Computed values

We ran PBE on Sr2TiSnO6 (#225) (at the lattice parameters of Ba2TiSnO6) and found that its static relative permittivity is 129.7.
When RbCl (Fm-3m) is measured, the static permittivity is 4.95. We ran PBE+D3(BJ) on rock-salt RbCl and found that its static relative permittivity is 5.1.
When Pb2HfTiO6 (#99) ((100) plane strained biaxially by +1.5%, remaining dimensions unchanged) is calculated with PBE, the static relative permittivity is 101.4.
We ran PBE+D3(BJ) on BeBr2 (#72) ([001] axis strained uniaxially by +3%) and found that its static relative permittivity is 4.1.
We ran PBEsol on ScCu2AlO4 (#164) and found that its static relative permittivity is 11.4.
In the lab, LiCl (Fm-3m) shows a static permittivity of 11.05 (NaCl type). We ran LDA on rock-salt LiCl (#225) and found that its static relative permittivity is 10.4.
In the lab, unstrained BaS (Fm-3m) shows a static permittivity of 11.3. When rock-salt BaS (Fm-3m) (+1.5% biaxial strain in the (001) plane) is calculated with PBEsol, the static relative permittivity is 15.5.
We ran PBE on WN2 (#194) ([0001] axis strained uniaxially by -2.4%) and found that its static relative permittivity is 14.2.
As measured, HfO2 (phase not stated) has a static permittivity of 25 (gate dielectric). We ran PBE on rutile HfO2 (+2% (001) biaxial strain) (remark: doubtful) and found that its static relative permittivity is 32.6.
In experiments on unstrained TlCl (Pm-3m), the static permittivity is 31.9 (table mostly at 300 K). We ran PBEsol on TlCl (#63) (+0.5% (100) biaxial strain) and found that its static relative permittivity is 23.0.
When tetragonal NaAlH4 ((001) plane strained biaxially by -4.5%, remaining dimensions unchanged) is calculated with PBE, the static relative permittivity is 10.0.
When GeSiN2O (#8) ((100) plane strained biaxially by -2.25%, remaining dimensions unchanged) is calculated with PBEsol, the static relative permittivity is 6.9.
When CdHgZn2S4 (#156) is calculated with PBE (remark: doubtful), the static relative permittivity is 12.3.
When Ga2Al2P3As (#38) (under +3.6% shear between [001] and [010]) is calculated with PBEsol (remark: doubtful), the static relative permittivity is 12.1.
When cubic Rb2S is calculated with PBE, the static relative permittivity is 6.6.
As measured, AlLuO3 (orthorhombic, Pnma) has a static permittivity of 12 (film, accumulation capacitance). We ran PBEsol on AlLuO3 (P3m1) and found that its static relative permittivity is 12.0.
Experiment gives unstrained SnO2 (cassiterite, P42/mnm) a static permittivity of 14 (natural mineral grains). When alpha-PbO2-type SnO2 (#60) ([100] axis strained uniaxially by -2.25%) is calculated with PBEsol, the static relative permittivity is 12.8.
We ran PBEsol on chalcopyrite ZnSiAs2 (-1% (001) biaxial strain) (remark: doubtful) and found that its static relative permittivity is 14.4.
We ran PBE+D4 on B1 NaH and found that its static relative permittivity is 9.2.
We ran PBEsol on In2GaAlO6 (P-6m2) and found that its static relative permittivity is 11.4.
In the lab, unstrained Li2SiO3 (Cmc21) shows a static permittivity of 6.7 (1 kHz to 10 MHz). We ran LDA on Li2SiO3 (#36) (-0.8% (100) biaxial strain) and found that its static relative permittivity is 6.0.
When unstrained PbF2 (fluorite, Fm-3m) is measured, the static permittivity is 29 (single crystal, 298 K). We ran PBEsol on alpha-PbF2 (+3.6% (001) biaxial strain) (remark: doubtful) and found that its static relative permittivity is 56.3.
Experimentally, unstrained KO3Br (R3m) has a static permittivity of 7.3 (295 K, dielectric measurement at 2 MHz). When KO3Br (R3m) (+4.5% shear strain between [0001] and [11-20]) is calculated with PBEsol, the static relative permittivity is 6.9.
We ran PBE+D3(BJ) on tetragonal BiOCl (#129) ([001] axis strained uniaxially by +2%) and found that its static relative permittivity is 39.6.
When MgZnO2 (#166) is calculated with r2SCAN, the static relative permittivity is 15.8.
When Mg2ZnO3 (#164) ([0001] axis strained uniaxially by -1.6%) is calculated with r2SCAN+D4, the static relative permittivity is 12.7.
When unstrained RbBr (rock salt, Fm-3m) is measured, the static permittivity is 5. When RbBr (Pm-3m) (+1% biaxial strain in the (001) plane) is calculated with PBEsol+D3(BJ), the static relative permittivity is 6.8.
Experimentally, SiO2 (amorphous, fused quartz) has a static permittivity of 3.9 (at 1 MHz). We ran PBE on orthorhombic tridymite (SiO2) (#20) and found that its static relative permittivity is 4.0.
When YSi2TaO8 (I-4m2) (+4.5% shear strain between [001] and [110]) is calculated with PBEsol, the static relative permittivity is 12.6.
We ran PBE on NbNO (I41md) (at 4 GPa) and found that its static relative permittivity is 66.7.
We ran PBE+D3(BJ) on Si2CO2 (#119) and found that its static relative permittivity is 6.8.
In experiments on unstrained TiO2 (anatase, I41/amd), the static permittivity is 31. When anatase TiO2 (-1% (001) biaxial strain) is calculated with PBEsol, the static relative permittivity is 41.4.